formula & space group & theory & volume [Å³/atom] & lab value \\
\hline
Na3VNF5 & P-1 & r2SCAN+U & 16 & - \\
FeAlO3 & R-3 & r2SCAN+U & 9 & FeAlO3 (Pna21): volume = 9.82 Å³/atom (30 K, diffraction) \\
HfTa5Se3 & Pmmn & r2SCAN+rVV10 & 19 & - \\
DyRuB4 & Cmmm & DFT-PBE & 10 & - \\
MnVO4 & P21/c & r2SCAN+U & 10 & - \\
Mg4(CN2)N2 & R-3m & DFT-r2SCAN & 11 & - \\
V3B2C2 & R-3m & DFT-PBE & 8 & - \\
CuCr2O4 & I41/amd & r2SCAN+U & 10 & volume = 10.13 Å³/atom (295 K, diffraction) \\
Mn2Al2O5(OH)3 & Pm & r2SCAN+rVV10 & 8 & - \\
Sr(N3)2 & C2/c & DFT-r2SCAN & 15 & - \\
Ba5PtTlGa & Fmmm & DFT-PBE & 40 & - \\
Ag2PtCl6 & P-31m & DFT-r2SCAN & 22 & - \\